At the r2SCAN meta-GGA level, orthorhombic TaW (space group Cmmm) (+3% uniaxial strain parallel to [010]) shows an electronic DOS in a window of about ±0.2 eV centered on the Fermi energy of 0.715 states/eV per atom and a Fermi velocity averaged over the Fermi surface of 6.627 10⁵ m/s.
At the PW91 level, tetragonal Ca$_{2}$Pb$_{3}$Sn$_{3}$ (space group P$\bar{4}$m2) shows an electronic DOS in a window of about ±0.2 eV centered on the Fermi energy of 0.367 states/eV per atom.
At the DFT (PBE) level, tetragonal NbRu (space group P4/mmm) shows an electronic DOS in a window of about ±0.2 eV centered on the Fermi energy of 1.216 states/eV per atom, a Fermi velocity averaged over the Fermi surface of 4.454 10⁵ m/s and a relative energy E$_{rel}$ vs. the CsCl-type polymorph of -23.84 meV atom⁻¹.
According to DFT (PBEsol), Pt3Al (space group Pm-3m) has an electronic DOS in a window of about ±0.2 eV centered on the Fermi energy of 0.656 states/eV per atom, a Fermi velocity averaged over the Fermi surface of 3.850 10⁵ m/s, a G$_{VRH}$ of 107.9 GPa, a VRH-averaged elastic modulus E of 283.6 GPa, an elastic stiffness constant C$_{11}$ of 362.6 GPa and an elastic stiffness constant C$_{12}$ of 200.8 GPa.
According to r2SCAN meta-GGA, cubic perovskite SrNbO$_{3}$ (-2.25% (001) biaxial strain, out-of-plane dimension fixed) (remark: doubtful) has an electronic DOS in a window of about ±0.2 eV centered on the Fermi energy of 0.231 states/eV per atom.
At the r2SCAN meta-GGA level, hexagonal Ru$_{4}$GeSi (space group P$\bar{6}$m2) (pressure: 6 GPa) shows an electronic DOS in a window of about ±0.2 eV centered on the Fermi energy of 0.889 states/eV per atom and a near-E$_{F}$ spin polarization of -48.02 %.
According to DFT (PBEsol), monoclinic MoCrSi$_{2}$ (space group P2$_{1}$) has an electronic DOS in a window of about ±0.2 eV centered on the Fermi energy of 0.896 states/eV per atom and a near-E$_{F}$ spin polarization of 4.78 %.
At the DFT (PBEsol) level, monoclinic Ga$_{2}$Al$_{2}$N$_{3}$Sb (space group Pm) (-1.5% (001) biaxial strain) shows an electronic DOS in a window of about ±0.2 eV centered on the Fermi energy of 0.094 states/eV per atom, an E$_{strain}$ of 5.326 meV atom⁻¹ and a mean in-plane stress (negative in compression) of -3.944 GPa.
According to WC, NdAlGe (space group I41md) has an electronic DOS in a window of about ±0.2 eV centered on the Fermi energy of 5.053 states/eV per atom, a near-E$_{F}$ spin polarization of 93.61 % and a highest spin magnetic moment among all atomic sites of 3.263 μB. When it is measured, the ordered moment is 3.03 μB (tetragonal LaPtSi type, for Nd, 1.5 K, single crystal neutron diffraction).
According to DFT (PBEsol), orthorhombic TaTiSi$_{2}$ (space group Cmmm) has an electronic DOS in a window of about ±0.2 eV centered on the Fermi energy of 0.502 states/eV per atom.
According to DFT (PBEsol), tetragonal TiInP$_{2}$ (space group P4/mmm) (fixed ScInP$_{2}$ cell) has an electronic DOS in a window of about ±0.2 eV centered on the Fermi energy of 0.616 states/eV per atom, a Fermi velocity averaged over the Fermi surface of 4.614 10⁵ m/s and a highest spin magnetic moment among all atomic sites of 0.001 μB.
According to LAK, Ga-II (space group I$\bar{4}$3d) (-0.5% (111) biaxial strain) has an electronic DOS in a window of about ±0.2 eV centered on the Fermi energy of 0.360 states/eV per atom.
According to PBE+D3(BJ), WReS3Te (space group P3m1) has an electronic DOS in a window of about ±0.2 eV centered on the Fermi energy of 0.426 states/eV per atom, a near-E$_{F}$ spin polarization of 9.32 % and a highest spin magnetic moment among all atomic sites of 0.346 μB.
At the r2SCAN meta-GGA level, CaCu5-type ThNi$_{5}$ (+1.5% (0001) biaxial strain) shows an electronic DOS in a window of about ±0.2 eV centered on the Fermi energy of 0.789 states/eV per atom, a near-E$_{F}$ spin polarization of -52.14 % and a highest spin magnetic moment among all atomic sites of 0.366 μB.
At the optB88-vdW level, hexagonal NbPI (space group P$\bar{6}$m2) (pressure: 2 GPa) shows an electronic DOS in a window of about ±0.2 eV centered on the Fermi energy of 0.608 states/eV per atom.
At the DFT-LDA level, CoAuAl3 (space group P3m1) (-1% uniaxial strain along [0001]) shows an electronic DOS in a window of about ±0.2 eV centered on the Fermi energy of 0.231 states/eV per atom, an E$_{strain}$ of 1.260 meV atom⁻¹ and a σ$_{uniaxial}$ (tensile > 0) of -2.664 GPa.